DFT results

* Si5GeSn4 [R3m], pressurized to 1 GPa: MACE-MPA-0 (machine-learned potential) atomic volume 26 Å³/atom
* HgCd4Se5 [R3m], pressurized to 8 GPa: HSE06 atomic volume 26 Å³/atom
* Mg2GeS4 [Fd-3m]: PBEsol atomic volume 19 Å³/atom
* AlAgO2 [P63/mmc], biaxially strained by -0.75% in the (11-20) plane: GAM atomic volume 12 Å³/atom; vs expt.: unstrained AlAgO2 (P63/mmc): volume 11.09 Å³/atom (diffraction)
* Nb6AlIn2C3 [Cm]: HSE06 atomic volume 15 Å³/atom
* Ru4La2SiGe3N2 [Amm2]: PET-OMat-S (machine-learned potential) atomic volume 17 Å³/atom
* Sr4BaO5 [I4/mmm]: PBEsol atomic volume 18 Å³/atom
* TiTa2N3 [P-62c]: PET-OMat-S (machine-learned potential) atomic volume 11 Å³/atom
* BeZnPb2N4 [I-4]: optPBE-vdW atomic volume 14 Å³/atom
* CaCu2 [Imma]: PBEsol atomic volume 18 Å³/atom
* NiAuLaCa [Amm2]: PBEsol atomic volume 24 Å³/atom
* CsPbTlCl6 [P312]: PBEsol atomic volume 37 Å³/atom
* Co4Mn3Fe [Im-3m]: r2SCAN atomic volume 11 Å³/atom
* InY2Mg [Fm-3m]: LDA atomic volume 25 Å³/atom
* In2Au [I4/mcm]: HSE06 atomic volume 22 Å³/atom; vs expt.: In2Au (Fm-3m): volume 22.91 Å³/atom (diffraction)
* CuHfY [P4/nmm]: HSE06 atomic volume 23 Å³/atom
* Na2NiPd2Se4 [Fmmm]: r2SCAN atomic volume 22 Å³/atom
* ZrSr6Se8 [Fm-3m]: r2SCAN atomic volume 32 Å³/atom
* α-Li2O: r2SCAN atomic volume 8 Å³/atom; vs expt.: volume 8.18 Å³/atom (diffraction)
* Rb3Na2I5 [Immm]: AM05 atomic volume 43 Å³/atom
* GaIn2AlS2Se4 [P1]: PBEsol atomic volume 26 Å³/atom
* PbZnSn2Sb4 [I-4], at 4.5 GPa: r2SCAN atomic volume 33 Å³/atom
* AlGaHgS3Se [P1], biaxially strained by -3% in the (010) plane: LDA atomic volume 21 Å³/atom
* MoWSiGe3 [Cm], +1% [100] uniaxial strain: MACE-MPA-0 (machine-learned potential) atomic volume 15 Å³/atom